* trigonal Se2Sn3Te in P-3m1, substitutional Sb impurity at the Te site, 1 in 4: DFT-LDA substitution energy 0.7 eV
* Hf8C5 in R-3m, W substituting for Hf (3-fold site), 1 in 16: r2SCAN meta-GGA density of states within about 0.4 eV of the Fermi level 0.329 states/eV per atom
* zinc-blende CoN, (110) face, 6.0 Å film: PW91 work function 5.1 eV
* trigonal lead germanide (PbGe7) in P3m1, neutral Ge-site vacancy (site 3 of 7), 32-atom cell, Pb-rich: PET-OMAD-S (machine-learned potential) formation energy 0.1 eV
* rhombohedral indium aluminum oxide (InAlO3) in R3c: DFT (PBEsol) lattice constant a 5.150 Å, lattice constant c 13.34 Å, density 6.172 g/cm³, mean distance to the nearest neighbour 1.935 Å, shortest distance between two atoms 1.893 Å
* Br3Cl2FV2, isolated sheet: DFT (PBE) largest spin moment on one atom 1.554 μB
* B2CS, isolated sheet: DFT (PBEsol) hole mass (harmonic mean over directions) 0.418 m_e, highest zone-centre vibration of the computed cell 1018 cm⁻¹
* Au in R-3m: revPBE density of states within about 0.4 eV of the Fermi level 0.286 states/eV per atom
* Na3AgF4 in Pm-3m: DFT (PBEsol) density 3.912 g/cm³, mean distance to the nearest neighbour 2.376 Å, lattice constant a 4.752 Å, mean distance from Ag to its 6 nearest neighbours 2.376 Å, mean distance from Na to its 6 nearest neighbours 2.376 Å
* trigonal Ge2SbScSe5 in P3m1: r2SCAN meta-GGA calculated widest gap near the Fermi level 0.725 eV, calculated gap between filled and empty levels 0.725 eV
* monoclinic potassium tin arsenide (K2SnAs2) in C2/c, substitutional Sb impurity at the Sn site, 1 in 6: r2SCAN meta-GGA lattice constant a 10.04 Å, lattice constant b 13.54 Å, lattice constant c 6.949 Å, mean distance from the doped site to its 4 nearest neighbours 2.715 Å, change in volume per atom 0.513 %
* CoNiGeSi in Pmc21, (010) surface, 17.5 Å film: DFT (PBEsol) work function 4.4 eV
* triclinic Li4O8SSe in P-1: SevenNet-0 (machine-learned potential) transverse speed of sound in a polycrystal 2.541 km/s, elastic Debye temperature 359.6 K
* rhombohedral indium gallium zinc oxide (InGaZnO4) in R3m, (11-20) face, 6.6 Å film: HSE06+D3(BJ) calculated smallest direct gap 3.309 eV; vs measured: bulk InGaZnO4 (R-3m): band gap 3.27 eV (powder, optical gap)
* orthorhombic CN3Nb4 in Cmmm: DFT (PBEsol) density of states within about 0.4 eV of the Fermi level 0.415 states/eV per atom
* tetragonal Pt-Al compound PtAl2 in I4/mmm, substitutional Pd impurity at the Pt site, under +1% of biaxial strain in the (001) plane, 1 in 8: DFT (PBE) density of states within about 0.4 eV of the Fermi level 0.403 states/eV per atom
* cubic Ag4BrCl3 in P-43m: GFN1-xTB (tight binding) bulk modulus 40 GPa
* SnMgO2, sheet: DFT (PBEsol) (remark: doubtful) ionization energy 5.5 eV
* hexagonal zirconium nitride (ZrN) in P63/mmc: PET-OMat-S (machine-learned potential) volume 13 Å³ per atom; vs measured: ZrN (Fm-3m): volume 11.99 Å³/atom (diffraction)
* AsP in C2, sheet, 1 layer: PBE+rVV10L (remark: doubtful: it includes the strain energy of another functional's geometry) formation energy 0.1 eV per atom
* orthorhombic Ga2STe3Tl2 in Cmcm: MACE-MPA-0 (machine-learned potential) highest zone-centre vibration of the computed cell 298.0 cm⁻¹
* monoclinic iridium tin oxide (Ir3SnO8) in P2/m, neutral antisite Sn on the Ir sublattice (site 2 of 2), 24-atom cell, from the pure elements: DFT (PBEsol) formation energy -1.6 eV
* Sb4SeTe5 in P2/m: r²SCAN+D3(BJ) mean spacing of the layers 10.27 Å
* O3PdSe, neutral Se-site vacancy in a sheet, 20-atom cell: DFT (PBE) height between the outermost atoms 3.922 Å, mean outward shift of the defect site's first shell of neighbours -0.220 Å, largest shift of a host atom 0.757 Å